[hybrid DFT (HSE06)] orthorhombic TaNb2W2V in Cmmm, no. 65: formation energy per atom = 0.0 eV atom⁻¹
[DFT (LDA)] rhombohedral lanthanum orthoferrite in R-3c, no. 167 (remark: doubtful: it includes the strain energy of another functional's geometry): formation energy per atom = -2.6 eV atom⁻¹ [experiment: LaFeO3 (Pnma): formation enthalpy = -1351 kJ/mol (compiled experimental thermochemistry)]